Calculated properties

Formula, Symmetry, System, Method, Remark, Result, observed
Ba2BiInS5, #36, -, "HSE06, corrected for spin-orbit coupling", -, calculated electronic band gap 2.08 eV, "optical gap 1.55 eV (powder, 298 K, diffuse reflectance)"
CuFeS2, I-42d, -, GGA-PBE, in its own antiferromagnetic order, net magnetic moment μ 0.00 μ_B/atom, -
cerium monosilicide, #62, -, r²SCAN, -, volume 24.4 A^3/atom, volume 24.42 Å³/atom (diffraction)
silver pyrovanadate, #61, geometry: r2SCAN, r2SCANh, -, calculated electronic band gap 2.48 eV, -
alpha-beryllium dihydride, #72, -, "r2SCAN, at 300 K with vibrations", -, volume 8.2 A^3/atom, volume 8.09 Å³/atom (diffraction)
Ba2CuTeO6, #12, -, revTPSS, -, volume 14.2 A^3/atom, Ba2CuTeO6 (I4/m): volume 13.50 Å³/atom (diffraction)
CdCl2-type cobalt dichloride, #166, -, GGA-PBEsol, in its own antiferromagnetic order, net magnetic moment μ 0.00 μ_B/atom, -
Bi4Ge3O12, I-43d, -, revTPSS, -, formation energy -1.49 eV/atom, -